Li₂TaNbO₆ (lithium tantalum niobium oxide) (R3, No. 146), uniaxially strained by -4.5% along [11-20] / GGA-PBEsol / lattice constant a 5.120 Å / length of lattice vector c 13.96 Å / ρ_calc 6.211 g/cm³ / average nearest-neighbor distance 1.907 Å / shortest O–neighbor distance in the first coordination shell 1.872 Å / longest O bond length in the first coordination shell 2.275 Å
PSbScTa (P-6m2, No. 187) / GGA-PBEsol / lattice constant a 3.724 Å / length of lattice vector c 26.06 Å / ρ_calc 8.036 g/cm³ / average nearest-neighbor distance 2.609 Å / shortest Sc–neighbor distance in the first coordination shell 2.583 Å / longest Sc bond length in the first coordination shell 2.589 Å
AuCu I, P = 4.5 GPa / GGA-PBE / lattice constant a 2.850 Å / length of lattice vector c 3.585 Å / ρ_calc 14.85 g/cm³ / average nearest-neighbor distance 2.697 Å / shortest Au–neighbor distance in the first coordination shell 2.697 Å / longest Au bond length in the first coordination shell 2.850 Å; vs expt.: AuCu (tetra-auricupride, P4/mmm) at ambient pressure: density 15.03 g/cm³; AuCu (P4/mmm) at ambient pressure: a = 2.8, c = 3.67 Å (X-ray diffraction)
KCaZrNbO6 (F-43m) / GGA-PBEsol / lattice constant a 8.083 Å / ρ_calc 4.520 g/cm³ / average nearest-neighbor distance 2.160 Å
tungsten mononitride (P6₃mc, No. 186) / GGA-PBEsol / lattice constant a 5.675 Å / length of lattice vector c 5.739 Å / ρ_calc 16.42 g/cm³ / average nearest-neighbor distance 2.155 Å / d_min(W–any atom) 2.148 Å; vs expt.: WN (hexagonal, P-6m2): density 15940 kg/m³, or 15.94 g/cm³
B2 CoGa (Pm-3m, No. 221), uniaxially strained by +1.6% along [111] / GGA-PBE / lattice constant a 2.889 Å / ρ_calc 8.860 g/cm³ / average nearest-neighbor distance 2.491 Å / shortest Co–neighbor distance in the first coordination shell 2.491 Å / longest Co bond length in the first coordination shell 2.535 Å / average transverse strain -0.401 %; vs expt.: unstrained CoGa (CsCl type, Pm-3m): a = 2.88 Å
rhombohedral lanthanum ferrite (R-3c, No. 167), under biaxial strain of -3% in the (0001) plane / GGA-PBE / lattice constant a 5.454 Å / length of lattice vector c 13.82 Å / ρ_calc 6.795 g/cm³ / average nearest-neighbor distance 2.060 Å / shortest La–neighbor distance in the first coordination shell 2.363 Å / longest La bond length in the first coordination shell 2.363 Å; vs expt.: unstrained LaFeO3 (orthorhombic, Pnma): density 6.63 g/cm³
fresnoite (Ba₂O₈Si₂Ti) / GGA-PBE / lattice constant a 8.622 Å / length of lattice vector c 5.313 Å / ρ_calc 4.261 g/cm³ / average nearest-neighbor distance 1.804 Å; vs expt.: a = 8.52, c = 5.21 Å (fresnoite, single crystal, X-ray diffraction), density 4.45 g/cm³ (fresnoite, single crystal, synthetic)
Hf₄Co₇Ge₆ (hafnium cobalt germanide) (Im-3m, No. 229) / GGA-PBE / lattice constant a 7.838 Å / ρ_calc 10.78 g/cm³ / average nearest-neighbor distance 2.510 Å / shortest Ge–neighbor distance in the first coordination shell 2.425 Å / longest Ge bond length in the first coordination shell 2.491 Å
FeNi2Pb2 (Pnma) / GGA-PBE / lattice constant a 7.356 Å / b 5.337 Å / length of lattice vector c 8.728 Å
GeN₄Si₂ (P2₁/m, No. 11), under biaxial strain of +1.5% in the (001) plane / GGA-PBEsol / lattice constant a 7.858 Å / b 3.009 Å / length of lattice vector c 7.734 Å / ρ_calc 3.887 g/cm³ / average nearest-neighbor distance 1.755 Å / shortest Ge–neighbor distance in the first coordination shell 1.825 Å
lithium arsenate (Pmn2₁, No. 31), uniaxially strained by +2.4% along [001] / GGA-PBEsol / lattice constant a 6.249 Å / b 5.373 Å / length of lattice vector c 5.089 Å / ρ_calc 3.105 g/cm³ / average nearest-neighbor distance 1.813 Å / shortest As–neighbor distance in the first coordination shell 1.724 Å; vs expt.: Li3AsO4 (Pmn21): a = 6.276 Å (powder X-ray diffraction, on the paper's own axes); unstrained Li3AsO4 (orthorhombic, Pmn21): density 3.07 g/cm³ (288 K)
iron (I4/mmm, No. 139), under biaxial strain of -1.5% in the (001) plane / GGA-PBE / lattice constant a 2.394 Å / length of lattice vector c 3.746 Å / ρ_calc 8.638 g/cm³ / average nearest-neighbor distance 2.394 Å / shortest Fe–neighbor distance in the first coordination shell 2.394 Å / longest Fe bond length in the first coordination shell 2.525 Å; vs expt.: unstrained Fe (α, bcc, Im-3m): density 7.87 g/cm³ (298 K)
MoS₂Se₂W (P-6m2, No. 187), uniaxially strained by +1% along [1-100] / PBE+D3(BJ) / lattice constant a 3.235 Å / length of lattice vector c 12.38 Å / ρ_calc 7.471 g/cm³ / average nearest-neighbor distance 2.469 Å / shortest Mo–neighbor distance in the first coordination shell 2.415 Å / longest Mo bond length in the first coordination shell 2.423 Å
BeZnSe2 (P3m1) / GGA-PBEsol / lattice constant a 3.798 Å / length of lattice vector c 6.290 Å / ρ_calc 4.910 g/cm³ / average nearest-neighbor distance 2.284 Å / shortest Zn–neighbor distance in the first coordination shell 2.393 Å / longest Zn bond length in the first coordination shell 2.426 Å
MoN (P63/mmc), +0.8% uniaxial strain along [0001] / r²SCAN / lattice constant a 2.845 Å / length of lattice vector c 11.49 Å / ρ_calc 9.068 g/cm³ / average nearest-neighbor distance 2.163 Å / shortest N–neighbor distance in the first coordination shell 2.143 Å / longest N bond length in the first coordination shell 2.222 Å; vs expt.: unstrained MoN (hexagonal): density 9.18 g/cm³ (theoretical density)
NaLiTa₂O₆ (sodium lithium tantalum oxide) (R32, No. 155) / GGA-PBEsol / lattice constant a 5.358 Å / length of lattice vector c 13.63 Å / ρ_calc 7.171 g/cm³ / average nearest-neighbor distance 2.021 Å
Pr₂CuS₄ (praseodymium copper sulfide) (I4/mmm, No. 139) / GGA-PBEsol / lattice constant a 4.347 Å / length of lattice vector c 14.92 Å / ρ_calc 5.579 g/cm³ / average nearest-neighbor distance 2.489 Å / shortest Pr–neighbor distance in the first coordination shell 2.734 Å / longest Pr bond length in the first coordination shell 3.154 Å
Cd₂Zn₃S₅ (cadmium zinc sulfide) (R3m, No. 160) / GGA-PBEsol / lattice constant a 3.904 Å / length of lattice vector c 48.55 Å / ρ_calc 4.519 g/cm³ / average nearest-neighbor distance 2.358 Å
Ga₄Se₃Te (P3m1, No. 156), uniaxially strained by +1% along [0001] / PBE+D3(BJ) / lattice constant a 3.853 Å / length of lattice vector c 16.12 Å / ρ_calc 5.154 g/cm³ / average nearest-neighbor distance 2.489 Å / shortest Ga–neighbor distance in the first coordination shell 2.440 Å / longest Ga bond length in the first coordination shell 2.621 Å
LiCH₃O₃ (Pna2₁, No. 33), P = 4 GPa / r²SCAN+D3(BJ) (remark: doubtful) / lattice constant a 9.710 Å; vs expt.: LiCH3O3 (Pna21): a = 9.989, b = 6.504, c = 4.856 Å (X-ray diffraction, on the paper's own axes)
K₄Na₂Co₂O₅ (potassium sodium cobalt oxide) (P4₂/mnm, No. 136) / PBE+U / lattice constant a 6.432 Å / length of lattice vector c 12.12 Å
Ta4MnS8 (P63/mmc), -1.2% biaxial strain in the (0001) plane / GGA-PBE / lattice constant a 6.603 Å / length of lattice vector c 12.54 Å / ρ_calc 7.258 g/cm³ / average nearest-neighbor distance 2.472 Å / shortest S–neighbor distance in the first coordination shell 2.452 Å / longest S bond length in the first coordination shell 2.488 Å
Ge₈Si₇Sn (Cm, No. 8), under biaxial strain of +1.2% in the (100) plane / GGA-PBE / lattice constant a 13.24 Å / b 4.057 Å / length of lattice vector c 14.07 Å / ρ_calc 4.000 g/cm³ / average nearest-neighbor distance 2.441 Å / shortest Ge–neighbor distance in the first coordination shell 2.401 Å